Simulation summary

At the DFT (LDA) level, galena (lead monosulfide) (No. 225) (remark: doubtful: the gap is so narrow that the bands may be crossed or inverted) shows a theoretical band gap of 0.04 eV. In experiments on it, the band gap is 0.42 eV (300 K).
According to HSE06@PBE, orthorhombic BaPbHf2O6 (No. 25) (uniaxially strained by +2.4% along [001]) has a theoretical band gap of 4.95 eV.
At the PBE+D3 level, tetragonal KMgBi (No. 129) shows a theoretical band gap of 0.44 eV. As measured, it has a band gap of 0.02 eV (single crystal, 5.2 K, scanning tunnelling spectroscopy).
According to DFT (PBEsol), rhombohedral Co2Ni3Si10 (No. 166) (biaxially strained by -0.8% in the (0001) plane) has a theoretical band gap of 0.00 eV.
At the HSE06@PBE level, rhombohedral Zn2SnGeO6 (No. 146) shows a theoretical band gap of 3.30 eV.
At the HSE06+D3(BJ) level, CdZnSSe (P3m1) shows a theoretical band gap of 1.90 eV. Measurements on Cd0.5Zn0.5S0.5Se0.5 (wurtzite, P63mc) find a band gap of 2.43 eV (film, 300 K, optical transmission).
According to RPBE, monoclinic Pb2Ge2C (No. 8) (lattice fixed to that of Sn2Ge2C) has a theoretical band gap of 0.00 eV.
According to hybrid DFT (HSE06), tetragonal lead(II) titanate has a theoretical band gap of 2.89 eV.
At the HSE06@PBE level, Sn3GeO4 (Cm) shows a theoretical band gap of 2.20 eV.
According to HSE06@PBE, zinc-blende gallium monophosphide (No. 216) has a theoretical band gap of 2.26 eV. When it is measured, the band gap is 2.3 eV (p-type).
According to HSE06@PBE, trigonal InY2AlN4 (No. 156) has a theoretical band gap of 2.09 eV.
According to DFT (r2SCAN), orthorhombic IrCu3 (No. 65) has a theoretical band gap of 0.00 eV.
According to PBE0@PBE, GaAlO3 (R3) has a theoretical band gap of 6.44 eV. Experimentally, GaAlO3 (alloy, R-3c) has a band gap of 6.45 eV (film, XPS energy-loss onset).
At the B3LYP+D3(BJ)-ATM level, Ba2BiTaO6 (R-3) (-0.8% biaxial strain in the (0001) plane) shows a theoretical band gap of 4.03 eV. Experiment gives Ba2BiTaO6 (R-3) a band gap of 3.2 eV (film, 40 nm, optical absorption).
At the DFT (LDA) level, trigonal V4CN3 (No. 156) (uniaxially strained by -2.25% along [11-20]) shows a theoretical band gap of 0.00 eV.
At the hybrid DFT (HSE06) level, tetragonal MgLa2O4 (No. 139) shows a theoretical band gap of 3.89 eV.
According to PBE0@PBE, monoclinic MgZn4CdO6 (No. 5) has a theoretical band gap of 3.15 eV.
At the optB88-vdW level, In3Ga2As5 (I-4m2) (-1.5% biaxial strain in the (100) plane, other dimensions held) shows a theoretical band gap of 0.00 eV.
At the DFT (PBEsol) level, hexagonal V9Zr (No. 187) shows a theoretical band gap of 0.00 eV.
According to GW (G₀W₀@PBE), trigonal Mg2STe (No. 156) has a theoretical band gap of 2.87 eV.
According to DFT (r2SCAN), chalcopyrite silver thioaluminate has a theoretical band gap of 2.50 eV. As measured, AgAlS2 (I-42d) has a band gap of 3.13 eV (chalcopyrite).
According to hybrid DFT (HSE06), PbZn2PAs (P4mm) has a theoretical band gap of 0.38 eV.
At the HSE06@PBE level, NaGeI3 (P21/m) shows a theoretical band gap of 2.98 eV.
According to PBEsol+SOC, SnO2 (P42/nmc) has a theoretical band gap of 0.94 eV. In the lab, SnO2 (P42/mnm) shows a band gap of 3.6 eV (n-type).